{"compound": "Sc2InN3", "space_group": "Immm, No. 71", "system": "-3.6% [100] uniaxial strain", "method": "DFT (PBE)", "lattice parameter a [angstrom]": 3.133, "lattice constant b [angstrom]": 4.639, "length of lattice vector c [angstrom]": 9.713, "density ρ [g cm⁻³]": 5.806, "average nearest-neighbour interatomic distance [angstrom]": 2.222, "smallest first-neighbour distance of indium [angstrom]": 2.315}
{"compound": "Ta3NbO10", "space_group": "Amm2, No. 38", "system": "biaxially strained by -2.4% in the (001) plane", "method": "PET-OMAD-S+D3(BJ) (machine-learned potential)", "volume [Å³ per atom]": 16}
{"compound": "Nb2TiVO8", "space_group": "Cm, No. 8", "system": "+0.75% [010] uniaxial strain", "method": "DFT (PBEsol)", "lattice parameter a [angstrom]": 12.20, "lattice constant b [angstrom]": 3.929, "length of lattice vector c [angstrom]": 6.560, "density ρ [g cm⁻³]": 4.551, "average nearest-neighbour interatomic distance [angstrom]": 1.896, "smallest first-neighbour distance of vanadium [angstrom]": 1.850}
{"compound": "Ti3VO8", "space_group": "Immm, No. 71", "method": "revTPSS", "remark": "doubtful", "density of states N(E) averaged over approximately EF ± 0.4 eV [states/eV per atom]": 0.252, "spin polarization ratio near the Fermi energy [%]": 94.00}
{"compound": "Li2TaNbO6", "space_group": "R-3, No. 148", "system": "(0001) plane strained biaxially by +2.4%, remaining dimensions unchanged", "method": "MACE-MPA-0 (machine-learned potential)", "total energy per atom referenced to zero strain [meV/atom]": 11.92, "average in-plane stress (σxx + σyy)/2 (tensile > 0) [GPa]": 6.779}
{"compound": "MgGa2N2", "space_group": "R-3m", "method": "PBE+D3", "me* [m_e]": 0.16}
{"compound": "InGa3AlSb5", "space_group": "R3m, No. 160", "system": "biaxially strained by -2% in the (0001) plane", "method": "revTPSS", "theoretical band-gap energy [eV]": 0.0}
{"compound": "Fe3Co3Pt2", "space_group": "Pmmm", "method": "DFT (PBEsol)", "heat of formation [eV/atom]": -0.1}
{"compound": "Na4RuPtSb4", "space_group": "C2/m, No. 12", "method": "MACE-MPA-0 (machine-learned potential)", "heat of formation [eV/atom]": -0.2}
{"compound": "Sn3CdO4", "space_group": "P4mm, No. 99", "method": "rVV10", "density ρ [g cm⁻³]": 5.941, "average nearest-neighbour interatomic distance [angstrom]": 2.250, "lattice parameter a [angstrom]": 3.967, "mean distance d_avg of the 4 nearest atoms from the Cd site [angstrom]": 2.217}
{"compound": "BiBr3", "system": "atomically thin sheet", "method": "DFT (PBE)", "ionisation energy [eV]": 7.3}
{"compound": "LaSc3N4", "space_group": "Cmmm", "system": "P-1 order", "method": "DFT (PBE)", "relative energy E_rel (reference: Cmmm ordering) [meV/atom]": 0.000}
{"compound": "CuSe", "space_group": "Cmcm, No. 63", "system": "+2.25% [001] uniaxial strain", "method": "DFT (r2SCAN)", "distance from copper to the furthest atom in its first coordination sphere [angstrom]": 2.504, "mean transverse normal strain [%]": -0.260}
{"compound": "WMo", "space_group": "Cmmm, No. 65", "system": "biaxially strained by +2% in the (100) plane", "method": "DFT (PBEsol)", "softest optical mode frequency at q = 0 (negative if unstable) [1/cm]": 138.5}
{"compound": "wurtzite BeO", "space_group": "P6_3mc, No. 186", "system": "+3% [0001] uniaxial strain", "method": "HSE06@PBE", "theoretical band-gap energy [eV]": 9.2, "measured": "unstrained BeO (wurtzite, P63mc): band gap = 10.6 eV"}
{"compound": "AuHg3", "space_group": "Pm-3m", "method": "DFT (PBEsol)", "density of states N(E) averaged over approximately EF ± 0.2 eV [states/eV per atom]": 0.415}